{"formula": "Nb11W", "sg": "Immm", "xc": "r2SCAN meta-GGA", "a-axis lattice constant [angstrom]": 4.642, "unit cell dimension b [angstrom]": 9.303, "lattice parameter c [angstrom]": 9.898, "mass density [g/cm³]": 9.369, "avg. NN distance rNN [angstrom]": 2.821, "minimum first-shell coordination distance d_min of W [angstrom]": 2.805}
{"formula": "Ti3Mo4", "sg": "I4/mmm", "case": "at 5 GPa", "xc": "r2SCAN meta-GGA", "a-axis lattice constant [angstrom]": 3.118, "lattice parameter c [angstrom]": 22.40, "mass density [g/cm³]": 8.043, "avg. NN distance rNN [angstrom]": 2.684, "minimum first-shell coordination distance d_min of Mo [angstrom]": 2.660, "first-shell Mo bond distance (max.) [angstrom]": 3.276}
{"formula": "IrO3", "sg": "R-3c", "case": "+1% biaxial strain in the (11-20) plane", "xc": "r2SCAN meta-GGA", "a-axis lattice constant [angstrom]": 4.857, "lattice parameter c [angstrom]": 12.91, "mass density [g/cm³]": 9.138, "avg. NN distance rNN [angstrom]": 1.918, "minimum first-shell coordination distance d_min of O [angstrom]": 1.916, "first-shell O bond distance (max.) [angstrom]": 1.923}
{"formula": "RaCr2Bi2", "sg": "I4/mmm", "case": "at 1.5 GPa", "xc": "r2SCAN meta-GGA", "a-axis lattice constant [angstrom]": 4.828, "lattice parameter c [angstrom]": 12.54, "mass density [g/cm³]": 8.497, "avg. NN distance rNN [angstrom]": 3.015, "minimum first-shell coordination distance d_min of Ra [angstrom]": 3.807, "first-shell Ra bond distance (max.) [angstrom]": 3.957}
{"formula": "87R-silicon carbide", "case": "-2.4% (11-20) biaxial strain", "measured": "unstrained SiC (84R, R3m): a = 3.08, c = 211.4 Å; unstrained SiC (alpha, wurtzite, P63mc): density = 3.21 g/cm³ (300 K)", "xc": "HSE06 hybrid DFT", "a-axis lattice constant [angstrom]": 3.026, "lattice parameter c [angstrom]": 213.4, "mass density [g/cm³]": 3.368, "avg. NN distance rNN [angstrom]": 1.850, "minimum first-shell coordination distance d_min of C [angstrom]": 1.849, "first-shell C bond distance (max.) [angstrom]": 1.869}
{"formula": "CoPt2Ni5", "sg": "I4/mmm", "xc": "r2SCAN meta-GGA", "a-axis lattice constant [angstrom]": 3.754, "lattice parameter c [angstrom]": 13.55, "mass density [g/cm³]": 12.91, "avg. NN distance rNN [angstrom]": 2.482}
{"formula": "CsSrBi", "sg": "P4/nmm", "case": "at 2 GPa", "xc": "HSE06 hybrid DFT", "a-axis lattice constant [angstrom]": 5.583, "lattice parameter c [angstrom]": 8.754, "mass density [g/cm³]": 5.227, "avg. NN distance rNN [angstrom]": 3.461, "minimum first-shell coordination distance d_min of Bi [angstrom]": 3.328, "first-shell Bi bond distance (max.) [angstrom]": 3.328}
{"formula": "Pb4GeS4Se", "sg": "R3m", "xc": "HSE06 hybrid DFT", "a-axis lattice constant [angstrom]": 4.152, "lattice parameter c [angstrom]": 51.90, "mass density [g/cm³]": 7.127, "avg. NN distance rNN [angstrom]": 2.848}
{"formula": "Cd5HgS3TeSe2", "sg": "Cm", "case": "-1.6% (001) biaxial strain", "xc": "HSE06 hybrid DFT", "a-axis lattice constant [angstrom]": 15.67, "unit cell dimension b [angstrom]": 4.246, "lattice parameter c [angstrom]": 10.43, "mass density [g/cm³]": 5.676, "avg. NN distance rNN [angstrom]": 2.588, "minimum first-shell coordination distance d_min of Hg [angstrom]": 2.568}
{"formula": "Sc6Bi2SbSe3", "sg": "C2/m", "xc": "r2SCAN meta-GGA", "a-axis lattice constant [angstrom]": 6.962, "unit cell dimension b [angstrom]": 12.06, "lattice parameter c [angstrom]": 7.061, "mass density [g/cm³]": 6.208, "avg. NN distance rNN [angstrom]": 2.809, "conventional-cell β [°]": 109.2}
{"formula": "IrCo4Al5", "sg": "P4/mmm", "xc": "r2SCAN meta-GGA", "a-axis lattice constant [angstrom]": 2.870, "lattice parameter c [angstrom]": 14.25, "mass density [g/cm³]": 7.964, "avg. NN distance rNN [angstrom]": 2.469}
{"formula": "ordered Hf0.6Ti0.4Se1.8Te0.2", "sg": "P3m1", "case": "-4.5% [11-20] uniaxial strain", "xc": "r2SCAN+D3(BJ)", "a-axis lattice constant [angstrom]": 3.677, "lattice parameter c [angstrom]": 31.24, "mass density [g/cm³]": 6.867, "avg. NN distance rNN [angstrom]": 2.607, "minimum first-shell coordination distance d_min of Te [angstrom]": 2.770, "first-shell Te bond distance (max.) [angstrom]": 2.805}
{"formula": "BiVCl6", "sg": "R-3", "case": "+2% [0001] uniaxial strain", "xc": "r2SCAN meta-GGA", "a-axis lattice constant [angstrom]": 6.287, "lattice parameter c [angstrom]": 17.67, "mass density [g/cm³]": 3.892, "avg. NN distance rNN [angstrom]": 2.436, "minimum first-shell coordination distance d_min of Bi [angstrom]": 2.742, "first-shell Bi bond distance (max.) [angstrom]": 2.742}
{"formula": "AgCu4NiSn2", "sg": "Pmm2", "case": "-3% [010] uniaxial strain", "xc": "r2SCAN meta-GGA", "a-axis lattice constant [angstrom]": 4.371, "unit cell dimension b [angstrom]": 5.437, "lattice parameter c [angstrom]": 4.865, "mass density [g/cm³]": 9.453, "avg. NN distance rNN [angstrom]": 2.591, "minimum first-shell coordination distance d_min of Ag [angstrom]": 2.671}
{"formula": "Au3Mg4", "sg": "I4/mmm", "case": "+3.6% (110) biaxial strain", "xc": "r2SCAN meta-GGA", "a-axis lattice constant [angstrom]": 3.566, "lattice parameter c [angstrom]": 21.47, "mass density [g/cm³]": 8.383, "avg. NN distance rNN [angstrom]": 2.752, "minimum first-shell coordination distance d_min of Au [angstrom]": 2.673, "first-shell Au bond distance (max.) [angstrom]": 3.566}
{"formula": "Pt2Sn3", "sg": "P63/mmc", "measured": "a = 4.34, c = 12.96 Å (D5_b (Pt2Sn3 type))", "xc": "r2SCAN meta-GGA", "a-axis lattice constant [angstrom]": 4.372, "lattice parameter c [angstrom]": 13.08, "mass density [g/cm³]": 11.45, "avg. NN distance rNN [angstrom]": 2.733, "shortest Pt nearest-neighbor distance [angstrom]": 2.694}
{"formula": "Y4HfRh5", "sg": "P4/mmm", "case": "+1.5% [001] uniaxial strain", "xc": "r2SCAN meta-GGA", "a-axis lattice constant [angstrom]": 3.324, "lattice parameter c [angstrom]": 17.66, "mass density [g/cm³]": 8.922, "avg. NN distance rNN [angstrom]": 2.891, "minimum first-shell coordination distance d_min of Hf [angstrom]": 2.795, "first-shell Hf bond distance (max.) [angstrom]": 2.795}
{"formula": "YScIn2N4", "sg": "R3m", "case": "+2% (0001) biaxial strain", "xc": "r2SCAN meta-GGA", "a-axis lattice constant [angstrom]": 3.396, "lattice parameter c [angstrom]": 63.60, "mass density [g/cm³]": 6.580, "avg. NN distance rNN [angstrom]": 2.347, "minimum first-shell coordination distance d_min of Sc [angstrom]": 2.296, "first-shell Sc bond distance (max.) [angstrom]": 2.352}
{"formula": "hcp Fe", "sg": "P63/mmc", "case": "spins 120° spiral", "measured": "Fe (α, Im-3m): density = 7.87 g/cm³", "xc": "DFT (PBEsol)", "a-axis lattice constant [angstrom]": 2.428, "lattice parameter c [angstrom]": 3.836, "mass density [g/cm³]": 9.469, "avg. NN distance rNN [angstrom]": 2.376}
{"formula": "scandium thiophosphate", "sg": "P-1", "xc": "r2SCAN+D3(BJ)", "a-axis lattice constant [angstrom]": 6.187, "unit cell dimension b [angstrom]": 6.433, "lattice parameter c [angstrom]": 6.642, "mass density [g/cm³]": 2.600, "avg. NN distance rNN [angstrom]": 2.115, "minimum first-shell coordination distance d_min of P [angstrom]": 1.997}
{"formula": "Cu6Hf2TaAs6", "sg": "P-31m", "case": "-1.5% (11-20) biaxial strain", "xc": "r2SCAN meta-GGA", "a-axis lattice constant [angstrom]": 6.678, "lattice parameter c [angstrom]": 6.283, "mass density [g/cm³]": 9.227, "avg. NN distance rNN [angstrom]": 2.441, "minimum first-shell coordination distance d_min of As [angstrom]": 2.374, "first-shell As bond distance (max.) [angstrom]": 2.734}
{"formula": "Sc4PdCu2Ga", "sg": "R-3m", "xc": "r2SCAN meta-GGA", "a-axis lattice constant [angstrom]": 4.642, "lattice parameter c [angstrom]": 22.80, "mass density [g/cm³]": 5.656, "avg. NN distance rNN [angstrom]": 2.823, "minimum first-shell coordination distance d_min of Cu [angstrom]": 2.812, "first-shell Cu bond distance (max.) [angstrom]": 3.322}
{"formula": "CoAl2SO8", "sg": "Cmmm", "case": "+1.6% biaxial strain in the (001) plane", "xc": "HSE06 hybrid DFT", "a-axis lattice constant [angstrom]": 5.958, "unit cell dimension b [angstrom]": 6.330, "lattice parameter c [angstrom]": 5.446, "mass density [g/cm³]": 4.414, "avg. NN distance rNN [angstrom]": 1.722, "minimum first-shell coordination distance d_min of Al [angstrom]": 1.812}
{"formula": "A15 V3Rh", "measured": "a = 4.767 Å (diffraction)", "xc": "r2SCAN meta-GGA", "a-axis lattice constant [angstrom]": 4.753, "mass density [g/cm³]": 7.912, "avg. NN distance rNN [angstrom]": 2.446}
{"formula": "PbMn2Cl6", "sg": "P-31m", "case": "-1% [0001] uniaxial strain", "xc": "DFT (PBEsol)", "a-axis lattice constant [angstrom]": 6.467, "lattice parameter c [angstrom]": 6.116, "mass density [g/cm³]": 3.971, "avg. NN distance rNN [angstrom]": 2.537, "minimum first-shell coordination distance d_min of Mn [angstrom]": 2.494, "first-shell Mn bond distance (max.) [angstrom]": 2.494}
{"formula": "CuSbSn", "sg": "R-3m", "xc": "DFT (PBEsol)", "a-axis lattice constant [angstrom]": 4.532, "lattice parameter c [angstrom]": 22.68, "mass density [g/cm³]": 7.509, "avg. NN distance rNN [angstrom]": 2.770}
{"formula": "C8H12Cl4N4O2V2", "sg": "P-1", "measured": "a = 7.024, b = 8.139, c = 8.712 Å (single crystal, 120 K, single-crystal X-ray diffraction, on the paper's own axes)", "xc": "r2SCAN+D3(BJ)", "a-axis lattice constant [angstrom]": 6.739, "unit cell dimension b [angstrom]": 7.782, "lattice parameter c [angstrom]": 8.606, "mass density [g/cm³]": 1.775, "avg. NN distance rNN [angstrom]": 1.326, "minimum first-shell coordination distance d_min of Cl [angstrom]": 2.342}
{"formula": "Mg2ErMn6Ni3", "sg": "P-1", "xc": "DFT (PBE)", "a-axis lattice constant [angstrom]": 4.886, "unit cell dimension b [angstrom]": 4.953, "lattice parameter c [angstrom]": 8.690}
{"formula": "KCdCO3F", "sg": "P-6m2", "case": "at 3 GPa", "measured": "KCdCO3F (P-6m2) at ambient pressure: a = 5.132, c = 4.432 Å (293 K, diffraction)", "xc": "r2SCAN meta-GGA", "a-axis lattice constant [angstrom]": 4.988, "lattice parameter c [angstrom]": 4.378, "mass density [g/cm³]": 4.058, "avg. NN distance rNN [angstrom]": 1.747, "minimum first-shell coordination distance d_min of F [angstrom]": 2.189, "first-shell F bond distance (max.) [angstrom]": 2.189}
{"formula": "niobium gallium carbide MAX phase", "sg": "P6_3/mmc", "measured": "a = 3.13, c = 13.56 Å (powder), density = 7.73 g/cm³", "xc": "r2SCAN meta-GGA", "a-axis lattice constant [angstrom]": 3.138, "lattice parameter c [angstrom]": 13.55, "mass density [g/cm³]": 7.690, "avg. NN distance rNN [angstrom]": 2.345, "minimum first-shell coordination distance d_min of C [angstrom]": 2.186, "first-shell C bond distance (max.) [angstrom]": 2.186}
{"formula": "ordered MoOI0.5Cl3.5", "sg": "P1", "case": "+0.75% (100) biaxial strain", "xc": "r2SCAN+rVV10", "a-axis lattice constant [angstrom]": 6.278, "unit cell dimension b [angstrom]": 6.545, "lattice parameter c [angstrom]": 7.995, "mass density [g/cm³]": 3.391, "avg. NN distance rNN [angstrom]": 2.130, "minimum first-shell coordination distance d_min of O [angstrom]": 1.698}
{"formula": "Cd4MgHgSe4Te2", "sg": "Pmm2", "case": "at 3 GPa", "xc": "HSE06 hybrid DFT", "a-axis lattice constant [angstrom]": 4.361, "unit cell dimension b [angstrom]": 4.365, "lattice parameter c [angstrom]": 18.27, "mass density [g/cm³]": 5.948, "avg. NN distance rNN [angstrom]": 2.632}